hexagonal ordered W₀.₅Mo₀.₅S₂ in P6̄m2, No. 187; GGA-PBEsol; calculated minimum direct band gap: 1.531 eV [experimental value: W0.5Mo0.5S2 (alloy, P63/mmc): smallest direct gap 1.85 eV (photoluminescence)]
tetragonal In₂O₆SiZn in I4/m, No. 87; r²SCAN; calculated minimum direct band gap: 1.435 eV